Simulation summary

- Ga4TeSe2S (Cm): LDA calculated band gap 0.62 eV
- NbSiAs(100) (P4/nmm), 10.4 Å thick film: r²SCAN calculated band gap 0.00 eV; vs measured: bulk NbSiAs (PbFCl type, P4/nmm): band gap 0 eV (a metal, no gap)
- ordered PbS0.5Se0.5 (R-3m): GLLB-SC calculated band gap 0.83 eV; vs measured: PbS0.5Se0.5 (alloy, Fm-3m): band gap 0.33 eV (300 K)
- Sb2S3 (R-3m), two-dimensional crystal, 3L: HSEsol calculated band gap 0.67 eV; vs measured: bulk Sb2S3 (Pnma): band gap 1.7 eV (0 K)
- MgCdZn2Si2O8 (C2/m): PBE+D3 calculated band gap 2.15 eV
- CrAsSe4 (P2/m): rev-vdW-DF2 calculated band gap 0.00 eV
- Sc3TaO7 (C222_1): PBE0 calculated band gap 5.74 eV
- InSbSeTe2 (R3m): LDA+SOC calculated band gap 0.00 eV